Simulation summary

rhombohedral KNaSrCaI6 (No. 146) | PBEsol+D3 | calculated band gap 3.94 eV
cubic NaBaHfNbO6 (No. 216) | PBEsol | lowest zone-center optical phonon frequency (negative if imaginary) -45.72 cm-1 | average high-frequency dielectric constant 5.106 | isotropically averaged refractive index n(λ → ∞) 2.260 | birefringence Δn (ne − no) 0.000
tetragonal TaPt6Sn (No. 123), keeping the TaPt6Ga lattice | HSE06 | incompressibility 307 GPa
monoclinic Si3GeC6 (No. 8), ε_[100] = +2.4%, uniaxial | PBEsol | E_onset (α = 10 μm⁻¹) 3.317 eV | reflectance at 589 nm 26.52 % | n at 589 nm 3.123 | k (589 nm) 0.046 | n at 193 nm 3.521 | k (193 nm) 2.295
vacancy-ordered double perovskite Rb2SeBr6 (Fm-3m), -1.2% uniaxial strain along [111] | TASK (remark: doubtful) | conduction-band effective mass 0.56 m_0
hexagonal LaPdPb (No. 187) | PBEsol | lowest zone-center optical phonon frequency (negative if imaginary) 65.01 cm-1
orthorhombic HfSi2O6 (No. 21) | PBEsol | volume per atom 17.0 Å3/atom
orthorhombic Hf2Rh4NiPd (No. 65) | PET-OMat-S (machine-learned potential) (remark: without LO-TO splitting) | highest optical phonon frequency at Γ 217 cm-1
rhombohedral Al5N3PAs (No. 160), at a pressure of 5 GPa | HSE06 | DOS within ~0.2 eV of EF 0.076 states/eV per atom
orthorhombic B2PN (No. 38) | HSE12s | calculated band gap 0.86 eV
monoclinic selenium dioxide (No. 15) | rev-vdW-DF2 (remark: doubtful: it relaxed to a cell whose proportions differ from the given one's by over 8%) | volume per atom 15.2 Å3/atom; vs lab value: SeO2 (P42/mbc): volume 14.75 Å³/atom (286 K, diffraction)
rhombohedral Co2Pt2Cu3 (No. 160) | MACE-MPA-0 (machine-learned potential) | E_f 0.03 eV/atom
trigonal MgCdZn4Se6 (No. 156), ε_[1-100] = -2.25%, uniaxial | r2SCAN | calculated Eg^dir 1.419 eV
Ge3Si6C5 (R3m), at 1 GPa | r²SCAN+rVV10 | lattice parameter a 2.907 Å | cell length c 74.01 Å | mass per unit volume 4.105 g/cm³ | mean distance to the closest neighbouring atom 1.980 Å | shortest C–neighbor distance in the first coordination shell 1.510 Å | longest C–X distance (X = first-shell neighbor) 1.931 Å
trigonal Li3AcSb2 (No. 164) | SevenNet-l3i5 (machine-learned potential) | C44 18.37 GPa | polycrystalline Poisson's ratio ν (Hill average) 0.317 | polycrystalline P-wave velocity 3.336 km/s | transverse elastic wave velocity in the polycrystal 1.728 km/s | Debye temperature from elastic wave velocities 197.2 K
tetragonal Au3Mg4 (No. 139), biaxial ε∥ = +3.6%, (110) plane | PBEsol | volume per atom 19.2 Å3/atom